cubic Cs2TiTeO6 (Fm-3m); mBEEF; volume 13.8 Å³ per atom
monoclinic C2HgN2S2 (C2/m); r²SCAN+D3(BJ); volume 19.4 Å³ per atom [expt.: volume = 20.12 Å³/atom (diffraction)]
monoclinic In2Ga4AsP3Sb2 (C2); r²SCAN; volume 25.1 Å³ per atom
Al2Cu (Pmmm); r²SCAN-L (remark: doubtful: it relaxed to a cell whose proportions differ from the given one's by over 8%); volume 14.2 Å³ per atom [expt.: Al2Cu (I4/mcm): volume = 14.96 Å³/atom (diffraction)]
rhombohedral gold silver tin antimonide Au2Ag2SnSb (R3m); SG4; volume 21.9 Å³ per atom
In2SnSe4 (C2/m); PET-OMAD-S (machine-learned potential); volume 26.5 Å³ per atom
rhombohedral Cd3ZnS3Te (R3m); LC-ωPBE; volume 25.1 Å³ per atom
monoclinic sodium thallium indium bromide Na2TlInBr4 (P2/m), -3% [100] uniaxial strain; LDA; volume 28.4 Å³ per atom
monoclinic barium lanthanum zirconium oxide Ba2LaZrO6 (C2/m), -2.4% [010] uniaxial strain; r²SCAN; volume 16.7 Å³ per atom
orthorhombic ordered Zn0.5Hg0.5S (Pmn2_1), (001) biaxial strain, ε = +0.75%; Stillinger-Weber (force field); volume 24.7 Å³ per atom
AlB2-type ZrB2; PBEsol; volume 10.1 Å³ per atom [expt.: volume = 10.18 Å³/atom (diffraction)]
cubic potassium tantalum oxide KTaO3 (Pm-3m), +2.4% [001] uniaxial strain; LAK; volume 13.1 Å³ per atom [expt.: unstrained KTaO3 (Pm-3m): volume = 12.69 Å³/atom (298 K, diffraction)]